Simulation summary

We ran DFT-PBE on β-titanium and found that its volume is 17.2 Å³ per atom. Experimentally, Ti (Im-3m) has a volume of 17.68 Å³/atom (298 K, diffraction). When hafnium zirconate (space group Pc, monoclinic) is calculated with MACE-MPA-0+D3(BJ) (machine-learned potential), the volume is 11.3 Å³ per atom. We ran DFT-PBE on CoAg (space group P-6m2, hexagonal) and found that its volume is 14.6 Å³ per atom. When HfTi3O8 (space group C2/m, monoclinic) (biaxially strained by +1% in the (100) plane) is calculated with PET-MAD-S 1.6 (machine-learned potential), the volume is 11.0 Å³ per atom. When Mn2Ni (space group I4/mmm) is calculated with DFT-PBE (remark: not the ground state), the volume is 10.9 Å³ per atom. When WTi2SnS8 (space group C2/m, monoclinic) (-1% [001] uniaxial strain) is calculated with DFT-PBE, the volume is 21.2 Å³ per atom. When SnSiO4 (space group P21/c, monoclinic) is calculated with DFT-r2SCAN, the volume is 9.8 Å³ per atom. When PtPdSi2 (space group Pmn21, orthorhombic) (biaxially strained by +0.8% in the (100) plane) is calculated with DFT-PBE, the volume is 15.4 Å³ per atom. We ran DFT-PBEsol on FeCo2 (space group P-6m2) (at 8 GPa) (remark: doubtful) and found that its volume is 9.8 Å³ per atom. When khatyrkite (Al2Cu) is calculated with PET-MAD-S 1.6 (machine-learned potential), the volume is 14.5 Å³ per atom. Measurements on it find a volume of 14.96 Å³/atom (diffraction). When hexagonal trisodium phosphide is calculated with SevenNet-0 (machine-learned potential), the volume is 23.9 Å³ per atom. Experiment gives it a volume of 23.32 Å³/atom (165 K, diffraction). When 4H-Au (space group P63/mmc) (+0.75% uniaxial strain along [0001]) is calculated with EAM (force field), the volume is 17.0 Å³ per atom. In experiments on unstrained Au (Fm-3m), the volume is 16.88 Å³/atom (293 K, diffraction). We ran DFT-r2SCAN on Ti5C3Si2 (space group C2/m) (at 3 GPa) and found that its volume is 12.2 Å³ per atom. We ran DFT-PBE on Pb6S3SeTe2 (space group P2/m, monoclinic) and found that its volume is 30.4 Å³ per atom. When MgGe2ZrO5 (space group P3m1, trigonal) (biaxially strained by -0.75% in the (0001) plane) is calculated with r2SCAN+rVV10, the volume is 15.0 Å³ per atom. We ran Tersoff (force field) on silicon(IV) oxide (space group Cc, monoclinic) (-3% [100] uniaxial strain) and found that its volume is 15.7 Å³ per atom. When unstrained SiO2 (Cc) is measured, the volume is 14.74 Å³/atom (diffraction).